PBE gives Na2CoSnO4 in C2/m a lattice constant a of 10.99 Å, a cell length b of 3.146 Å, a lattice constant c of 5.541 Å, a calculated density of 5.062 g/cm³, a nearest-neighbor distance averaged over all atoms of 2.188 Å and a conventional unit cell angle β of 99.84 deg. PBE predicts that Sn3Si4Ge7 in R3m has a lattice constant a of 4.145 Å and a lattice constant c of 71.20 Å. PBE predicts that Li substituting for Pb in PbCdTe2 in R-3m (1 in 7) has a lattice constant a of 4.455 Å, a lattice constant c of 21.77 Å, a doped-site bond distance d_avg, averaged over the 6 nearest neighbours of 3.116 Å and a relative change in mean atomic volume of -2.120 %. r2SCAN gives Sb substituting for W (site 2 of 2) in WN in P63/mmc (1 in 16) a lattice constant a of 2.851 Å, a lattice constant c of 11.80 Å, a doped-site bond distance d_avg, averaged over the 6 nearest neighbours of 2.422 Å and a relative change in mean atomic volume of 2.755 %. PBEsol gives a (111)-oriented slab of ordered Mg₀.₇₅Cd₀.₂₅ (~13 Å thick) a lattice constant a of 6.227 Å, a nearest-neighbor distance averaged over all atoms of 3.103 Å and a thickness d from the bottommost to the topmost atom of 10.32 Å. PBE predicts that InP has a lattice constant a of 5.959 Å, a calculated density of 4.577 g/cm³, a nearest-neighbor distance averaged over all atoms of 2.580 Å and an avg. distance from In to its 4 NNs of 2.580 Å. When it is measured, a = 5.86 Å (single crystal, 300 K) and the density is 4810 kg/m³ (zincblende, 298 K). LDA gives CoNi3Si8 in C2/m a lattice constant a of 6.534 Å, a cell length b of 3.767 Å and a lattice constant c of 12.49 Å. PBE+D3(BJ) predicts that zinc replacing indium in hexagonal InTe in P6₃/mmc, hexagonal (site fraction 1/16) has a lattice constant a of 4.312 Å, a lattice constant c of 17.41 Å, a doped-site bond distance d_avg, averaged over the 4 nearest neighbours of 2.658 Å and a relative change in mean atomic volume of -1.768 %. PBE predicts that Ge7Si3 in R3m has a lattice constant a of 4.011 Å and a lattice constant c of 49.12 Å. PBEsol gives tetragonal SnS₂ in I4₁/amd, tetragonal a lattice constant a of 7.325 Å and a lattice constant c of 10.35 Å. PBEsol gives titanium replacing gallium (site 3 of 6) in monoclinic Ga₃AsSb₂ in Pm, monoclinic (site fraction 1/12) a lattice constant a of 7.331 Å, a cell length b of 4.237 Å, a lattice constant c of 10.38 Å, a doped-site bond distance d_avg, averaged over the 4 nearest neighbours of 2.650 Å and a relative change in mean atomic volume of 0.758 %. PBE+D3(BJ) gives a substitutional sulfur dopant in trigonal Se in P3₁21, trigonal (site fraction 1/27) a lattice constant a of 4.057 Å, a lattice constant c of 5.104 Å, a doped-site bond distance d_avg, averaged over the 2 nearest neighbours of 2.287 Å and a relative change in mean atomic volume of -0.222 %. r2SCAN predicts that triclinic Ba₂SrSi₆ in P1̄, triclinic has a lattice constant a of 4.038 Å, a cell length b of 5.309 Å and a lattice constant c of 10.64 Å. PBE predicts that lithium replacing zinc (site 1 of 5) in trigonal CdZn₅O₆ in P3m1, trigonal (site fraction 1/15) has a lattice constant a of 3.312 Å, a lattice constant c of 16.30 Å, a doped-site bond distance d_avg, averaged over the 4 nearest neighbours of 2.027 Å and a relative change in mean atomic volume of -0.893 %. PBE+D3(BJ) gives As substituting for Se (site 1 of 3) in In4Se3S in P3m1 (1 in 12) a lattice constant a of 4.024 Å, a lattice constant c of 16.15 Å, a doped-site bond distance d_avg, averaged over the 3 nearest neighbours of 2.599 Å and a relative change in mean atomic volume of -0.709 %. r2SCAN predicts that lanthanum replacing hafnium in polar orthorhombic HfO₂ in Pca2₁, orthorhombic (site fraction 1/8) has a lattice constant a of 5.244 Å, a cell length b of 5.144 Å, a lattice constant c of 5.162 Å, a doped-site bond distance d_avg, averaged over the 7 nearest neighbours of 2.418 Å and a relative change in mean atomic volume of 5.654 %. PBEsol predicts that In2AlAs2Sb in P3m1 has a lattice constant a of 4.330 Å, a lattice constant c of 10.56 Å, a calculated density of 5.115 g/cm³, a nearest-neighbor distance averaged over all atoms of 2.580 Å and a shortest nearest-neighbor distance of 2.454 Å. PBE gives tantalum replacing zirconium (site 2 of 2) in orthorhombic ordered Zr₁.₅Ti₀.₅N in Amm2, orthorhombic (site fraction 1/12) a lattice constant a of 3.228 Å, a cell length b of 7.612 Å, a lattice constant c of 7.352 Å, a doped-site bond distance d_avg, averaged over the 3 nearest neighbours of 2.186 Å and a relative change in mean atomic volume of -1.230 %. PBEsol gives lanthanum replacing barium in hexagonal BaAuAs in P6₃/mmc, hexagonal (site fraction 1/8) a lattice constant a of 4.523 Å, a lattice constant c of 8.912 Å, a doped-site bond distance d_avg, averaged over the 12 nearest neighbours of 3.366 Å and a relative change in mean atomic volume of -2.000 %. PBE predicts that Pt has a lattice constant a of 3.966 Å, a calculated density of 20.77 g/cm³, a nearest-neighbor distance averaged over all atoms of 2.804 Å and a shortest nearest-neighbor distance of 2.804 Å. As measured, it has a = 3.923 Å (cubic, 300 K) and a density of 21.5 g/cm³ (native platinum). r2SCAN predicts that nitrogen replacing sulfur in cubic PaSO in F4̄3m, cubic (site fraction 1/8) has a lattice constant a of 5.996 Å, a doped-site bond distance d_avg, averaged over the 4 nearest neighbours of 2.243 Å and a relative change in mean atomic volume of -1.557 %. PBEsol gives tetragonal In₃AsSb₂ in I4̄m2, tetragonal a lattice constant a of 4.520 Å, a lattice constant c of 19.07 Å, a calculated density of 5.652 g/cm³, a nearest-neighbor distance averaged over all atoms of 2.743 Å and a shortest nearest-neighbor distance of 2.683 Å. PBE gives monoclinic Cd₂V₂O₇ in C2/m, monoclinic a lattice constant a of 7.162 Å, a cell length b of 9.192 Å, a lattice constant c of 5.056 Å, a calculated density of 4.506 g/cm³, a nearest-neighbor distance averaged over all atoms of 1.819 Å and a conventional unit cell angle β of 103.7 deg. Experimentally, Cd2V2O7 (C2/m) has a = 7.079, c = 4.976 Å (powder X-ray diffraction, on the paper's own axes). PBE+D3(BJ) gives MoVS4 in P-6m2 a lattice constant a of 3.144 Å and a lattice constant c of 11.82 Å. PBEsol predicts that copper replacing nickel (next to 4 Pt and 6 Si) in monoclinic ordered PtNiGe₀.₇₅Si₁.₂₅ in Pm, monoclinic (site fraction 1/8) has a lattice constant a of 5.393 Å, a cell length b of 3.515 Å, a lattice constant c of 11.79 Å, a doped-site bond distance d_avg, averaged over the 10 nearest neighbours of 2.593 Å and a relative change in mean atomic volume of 0.670 %. PBE gives tetragonal ordered Na₀.₅Li₀.₅I₃O₈ in P4̄, tetragonal a lattice constant a of 8.091 Å and a lattice constant c of 6.029 Å. r2SCAN gives niobium replacing molybdenum (site 2 of 2) in hexagonal W₄Mo₃N₇ in P6̄m2, hexagonal (16.7% Nb doping) a lattice constant a of 2.868 Å, a lattice constant c of 20.18 Å, a doped-site bond distance d_avg, averaged over the 6 nearest neighbours of 2.226 Å and a relative change in mean atomic volume of 0.446 %. PBEsol gives bromine replacing selenium (site 2 of 2) in hexagonal NaPt₂Se₃ in P6₃mc, hexagonal (site fraction 1/12) a lattice constant a of 7.440 Å, a lattice constant c of 11.28 Å, a doped-site bond distance d_avg, averaged over the 3 nearest neighbours of 2.651 Å and a relative change in mean atomic volume of 0.433 %. PBEsol gives tetragonal ZrNb₂CN₂ in I4/mmm, tetragonal a lattice constant a of 3.171 Å and a lattice constant c of 13.32 Å. PBEsol predicts that aluminum replacing boron in wurtzite BN (site fraction 1/24) has a lattice constant a of 2.569 Å, a lattice constant c of 4.240 Å, a doped-site bond distance d_avg, averaged over the 4 nearest neighbours of 1.771 Å and a relative change in mean atomic volume of 2.912 %. PBE gives trigonal Ge₅Si₇ in P3m1, trigonal a lattice constant a of 3.942 Å and a lattice constant c of 19.31 Å. PBE+D3(BJ) gives As substituting for S (site 2 of 4) in HfSn3S8 in P2/m (6.25% As) a lattice constant a of 6.357 Å, a cell length b of 3.628 Å, a lattice constant c of 11.73 Å, a doped-site bond distance d_avg, averaged over the 3 nearest neighbours of 2.744 Å and a relative change in mean atomic volume of 0.658 %.